Task: estimate the r²SCAN result for Hg substituting for Au in AuPS4 (space group I-4) (1 in 4).
Answer: computed max. energy gap near E_F 0.974 eV and computed ε(lowest unoccupied) − ε(highest occupied) 0.000 eV

Task: estimate the WC result for substitutional N on the O site (site 2 of 4) in O6 Pb1 Sr1 Ti2 (space group Pmm2) (8.33% N-doped).
Answer: computed max. energy gap near E_F 1.055 eV and computed ε(lowest unoccupied) − ε(highest occupied) 0.112 eV
In experiments on Pb0.5Sr0.5TiO3 (alloy), the optical gap is 3.55 eV (film).

Task: estimate the HSE06@PBE result for the neutral O vacancy (site 1 of 2) in ordered Ga0.5Al1.5O3 (space group R3) (supercell size: 40 atoms).
Answer: computed max. energy gap near E_F 4.884 eV and computed ε(lowest unoccupied) − ε(highest occupied) 4.884 eV
Experiment gives Ga0.5Al1.5O3 (alloy, R-3c) a band gap of 7.88 eV (film, XPS energy-loss onset).

Q: What does HSE06 give for neutral O at an interstitial site in Ga1 N3 Sc2 (space group P-3m1) (supercell size: 24 atoms)?
A: The computed max. energy gap near E_F is 2.372 eV and the computed ε(lowest unoccupied) − ε(highest occupied) is 2.372 eV.